Simulation summary

Within r2SCAN, InGaP2 (P3m1) (remark: without LO-TO splitting) is found to have a top optical phonon of 371 cm-1. In the lab, InGaP2 (alloy, F-43m) shows a highest zone-centre phonon of 372 cm⁻¹ (infrared transmission).

TiTaN2 (P3m1, trigonal) was studied in PBE, where its density of states within about 0.2 eV of the Fermi level equals 0.710 states/eV per atom and its mean Fermi velocity equals 2.767 10⁵ m/s.

YHfRu2 (P4/mmm, tetragonal) (-3.6% biaxial strain in the (001) plane) was studied in MACE-MPA-0 (machine-learned potential), where its energy relative to the unstrained cell equals 50.50 meV/atom and its mean in-plane stress, positive in tension equals -12.34 GPa.

Within LDA, hafnium silicate (HfSiO4) (I4_1md, tetragonal) (at 10 GPa) is found to have a volume of 10 Å³/atom. In experiments on HfSiO4 (I41/amd) at ambient pressure, the volume is 10.73 Å³/atom (diffraction).

BaFe2B2O7 (Cmcm, orthorhombic) was studied in PBE+U, where its theoretical gap between filled and empty bands at the mesh's k-points, which can be wider than the band gap (0 if under 0.1 eV) equals 3.35 eV.

Within SCAN, Hf3S4Se2 (P3m1, trigonal) (remark: doubtful: it includes the strain energy of another functional's geometry) is found to have an energy of formation of -1.7 eV/atom.

Within PBEsol, Ga2Al5As7 (C2, monoclinic) (C2 order with 52% unlike pairs) is found to have a density of 4.122 g/cm³, a mean distance to the nearest neighbour of 2.461 Å, a lattice constant a of 12.72 Å, a lattice constant b of 5.686 Å, a lattice constant c of 8.992 Å and a β of the conventional cell of 98.13 °.

Zn4GeSiO8 (I-4) (+0.75% uniaxial strain along [001]) was studied in HSE06@PBE, where its theoretical smallest direct gap equals 4.341 eV.

Within SevenNet-0 (machine-learned potential), a freestanding sheet of LuTaS2Se2 (+0.5% biaxial strain in its plane) is found to have an energy relative to the unstrained cell of 0.378 meV/atom and a mean in-plane stress, positive in tension of 0.289 N/m.

Within LDA, TiMoSe4 (P-6m2, hexagonal) (+1.5% uniaxial strain along [0001]) is found to have a density of states within about 0.2 eV of the Fermi level of 0.242 states/eV per atom.

Within rSCAN, manganese telluride (MnTe) (Cmcm, orthorhombic) is found to have a density of states within about 0.4 eV of the Fermi level of 0.220 states/eV per atom and a largest spin moment on one atom of 4.084 μB. When MnTe (P63/mmc) is measured, the ordered moment is 4.62 μB (single crystal, for Mn, 2 K, single-crystal neutron diffraction).

Within PBEsol, θ-TaN (P-6m2) is found to have a density of 15.25 g/cm³, a mean distance to the nearest neighbour of 2.215 Å, a lattice constant a of 2.923 Å, a lattice constant c of 2.870 Å and a shortest distance from Ta to another atom of 2.215 Å. In experiments on TaN (P-6m2), a = 2.938, c = 2.883 Å (diffraction). In experiments on TaN (phase not stated), the density is 14.1 g/cm³ (X-ray density).

SnSi3S8 (Pmmm, orthorhombic) was studied in MACE-MPA-0 (machine-learned potential), where its volume equals 20 Å³/atom.

2H-silicon carbide (P6_3mc, hexagonal) (-0.75% biaxial strain in the (0001) plane) was studied in GFN1-xTB (tight binding), where its energy relative to the unstrained cell equals 1.977 meV/atom and its mean in-plane stress, positive in tension equals -3.779 GPa.

Within LDA, cubic cadmium fluoride (at 3 GPa) is found to have a volume of 12 Å³/atom. As measured, CdF2 (Fm-3m) at ambient pressure has a volume of 13.03 Å³/atom (diffraction).

CdInAlO4 (R3m) (-2% uniaxial strain along [11-20]) was studied in PBEsol+D3 (remark: doubtful: the differences between the cells may be largely numerical noise or rounding), where its mean electron mass equals 0.22 m_e.

CdHgSSe (Pmm2, orthorhombic) was studied in r2SCAN, where its lattice constant a equals 4.276 Å, its lattice constant b equals 4.278 Å, its lattice constant c equals 6.015 Å, its density equals 6.400 g/cm³, its mean distance to the nearest neighbour equals 2.588 Å and its shortest distance from S to its first shell of neighbours equals 2.560 Å.

Within PET-MAD-S 1.6 (machine-learned potential), Ti4PdPt3Si4 (P-43m) is found to have a volume of 17 Å³/atom.

La11Ni4In9 (Cmmm, orthorhombic) was studied in vdW-DF-C09, where its density of states within about 0.4 eV of the Fermi level equals 0.727 states/eV per atom.

Within vdW-DF-cx, lead metastannate (PbSnO3) (Amm2, orthorhombic) is found to have a theoretical band gap of 0.7 eV. In the lab, PbSnO3 (Fd-3m) shows a band gap of 2.8 eV (powder, UV-vis diffuse reflectance).

Within r2SCAN, magnesium orthosilicate (Mg2SiO4) (P-3m1, trigonal) (started as P-3m1) is found to have a theoretical smallest direct gap of 5.642 eV. Experiment gives Mg2SiO4 (forsterite, Pnma) a band gap of 8.4 eV (single crystal).

Within PBE, Ti2CrN3 (Immm, orthorhombic) is found to have a density of states within about 0.2 eV of the Fermi level of 0.374 states/eV per atom, a spin polarisation near the Fermi level of -19.33 % and a largest spin moment on one atom of 2.191 μB.

Within rVV10, h-boron nitride (P6_3/mmc, hexagonal) (-1.2% biaxial strain in the (0001) plane) is found to have a volume of 9 Å³/atom. Measurements on unstrained BN (P63/mmc) find a volume of 9.04 Å³/atom (diffraction).

zinc sulfate (ZnSO4) (F-43m, cubic) (at 3 GPa) was studied in PBEsol, where its lattice constant a equals 7.697 Å, its density equals 2.352 g/cm³, its mean distance to the nearest neighbour equals 1.529 Å, its shortest distance from O to its first shell of neighbours equals 1.460 Å, its longest distance from O to its first shell of neighbours equals 1.460 Å and its change in volume equals -3.468 %. In the lab, ZnSO4 (zinkosite, Pnma) at ambient pressure shows a density of 3.883 g/cm³ (298 K).

SrSbFeMnO6 (R3) was studied in PBE (remark: doubtful: the gap is so narrow that the bands may be crossed or inverted), where its theoretical band gap equals 0.1 eV.

Within PBE, Co4NiSi10 (R-3m, rhombohedral) (-4.5% biaxial strain in the (10-10) plane, other dimensions held) is found to have a density of states within about 0.4 eV of the Fermi level of 0.259 states/eV per atom, an energy relative to the unstrained cell of 75.29 meV/atom and a mean in-plane stress, positive in tension of -23.04 GPa.

Within PBE, Mn4Fe8GeSi3 (R3m) is found to have a theoretical gap between filled and empty bands at the mesh's k-points, which can be wider than the band gap (0 if under 0.1 eV) of 0.00 eV.

Within PBEsol, Ag3Y2In3 (P-6m2, hexagonal) is found to have a density of states within about 0.2 eV of the Fermi level of 0.525 states/eV per atom.

Within r2SCAN+D3(BJ), alpha-Bi2Pd (started as C2/m) is found to have a lattice constant a of 12.73 Å, a lattice constant b of 4.268 Å, a lattice constant c of 5.681 Å, a density of 11.59 g/cm³, a mean distance to the nearest neighbour of 2.846 Å and a β of the conventional cell of 103.2 °. In the lab, it shows a = 12.74, b = 4.25, c = 5.665 Å (X-ray diffraction, on the paper's own axes) and a density of 11.5 g/cm³ (froodite, synthetic, measured).

Within PET-OMAD-S (machine-learned potential), VW3CN3 (Cm, monoclinic) is found to have an energy of formation of -0.4 eV/atom.

Within PBEsol, ZnMnNiO4 (Imma, orthorhombic) is found to have a net moment of 0.1 μB/atom. In experiments on ZnMnNiO4 (spinel, Fd-3m), the saturation moment per atom is 0.124 μB.

Bi4Te2Se (R-3m) was studied in PET-OMAD-S+D3(BJ) (machine-learned potential) (remark: without LO-TO splitting), where its top optical phonon equals 138 cm-1.